Computed values

When rhombohedral CaBaSeTe [#160] is calculated with r2SCAN meta-GGA, the formation energy per atom is -2.14 eV atom⁻¹.
We ran MACE-MPA-0 (machine-learned potential) on trigonal Cu2Fe3 [#164] (remark: without LO-TO splitting) and found that its ω_max(Γ) is 272 cm^-1.
We ran PET-OMat-S (machine-learned potential) on rhombohedral Pt3Lu2Mg2 [#166] and found that its compression modulus is 93 GPa.
We ran GGA-PBEsol on MgCdB4 [Pmma] and found that its reflectance at 589 nm is 65.34 %, its refractive index at a wavelength of 589 nm is 1.180, its imaginary refractive index (589 nm) is 2.978, its refractive index at a wavelength of 193 nm is 3.298 and its imaginary refractive index (193 nm) is 1.596.
When orthorhombic HgZn2Co3Zr3 [#38] (-1.5% biaxial strain in the (001) plane) is calculated with r2SCAN meta-GGA, the electronic density of states near the Fermi level (within about 0.4 eV) is 0.687 states/eV per atom, the spin polarisation near the Fermi level is -10.90 % and the largest atomic spin magnetic moment is 1.575 Bohr magnetons.
When cubic BiLi3O4 [#217] is calculated with GGA-PBEsol, the strong optical absorption onset E_onset at 10 μm⁻¹ is 1.921 eV, the reflectance at 589 nm is 17.94 %, the refractive index at a wavelength of 589 nm is 2.347, the imaginary refractive index (589 nm) is 0.488, the refractive index at a wavelength of 193 nm is 2.138 and the imaginary refractive index (193 nm) is 1.473.
We ran HSE06 hybrid DFT on hexagonal AuAgNa2Se2 [#187] and found that its electronic density of states near the Fermi level (within about 0.2 eV) is 0.026 states/eV per atom, its elastic modulus C11 is 76.82 GPa, its elastic modulus C12 is 91.65 GPa, its elastic modulus C13 is 13.65 GPa, its elastic modulus C33 is 28.68 GPa and its elastic modulus C44 is 7.88 GPa.
When CaAg2SnTe4 [I-42m] is calculated with PET-OMAD-S (machine-learned potential), the elastic modulus C44 is 10.47 GPa, the Poisson's ratio νH in the Hill approximation is 0.420, the polycrystalline P-wave velocity is 2.770 km/s, the shear sound speed (polycrystalline) is 1.027 km/s and the θD from the mean sound velocity is 106.4 K.
We ran WC on epsilon-NbN [P63/mmc] (at 1.5 GPa, started as P63/mmc) and found that its electronic density of states near the Fermi level (within about 0.2 eV) is 0.571 states/eV per atom.
When MgIn2GeN4 [Pmm2] (on the lattice of MgIn2SnN4) is calculated with r2SCAN meta-GGA, the nearest-neighbor distance averaged over all atoms is 2.057 Å and the average distance from the Ge site to its 5 nearest neighbors is 2.138 Å.
When antiperovskite Co4N (+1.5% biaxial strain in the (001) plane) is calculated with AM05, the electronic density of states near the Fermi level (within about 0.2 eV) is 1.366 states/eV per atom, the spin polarisation near the Fermi level is -78.94 %, the largest atomic spin magnetic moment is 1.905 Bohr magnetons, the E(ε) − E(0) is 6.745 meV per atom and the average in-plane stress (σxx + σyy)/2 (tensile > 0) is 7.201 GPa. In the lab, Co4N (Pm-3m) shows an ordered moment of 1.43 μB (film, for Co, 300 K, XMCD).
When hexagonal NbTa2N3 [#174] is calculated with TPSS, the volume is 11.5 Å3/atom.
When rhombohedral Sn2Se3 [#166] is calculated with HSE06 hybrid DFT, the calculated E_gap is 0.00 eV.
When tetragonal Cu6AgPt [#123] is calculated with GGA-PBEsol, the softest optical mode frequency at q = 0 (negative if unstable) is 100.2 cm^-1.
When La6FeCoSn2 [I4mm] (-3% uniaxial strain along [100]) is calculated with SevenNet-l3i5 (machine-learned potential) (remark: doubtful), the E(ε) − E(0) is 3.143 meV per atom and the uniaxial stress (tension positive) is -1.112 GPa.
When orthorhombic SnMgO2 [#74] (on the lattice of CdSnO2) is calculated with HSEsol, the calculated E_gap is 2.53 eV.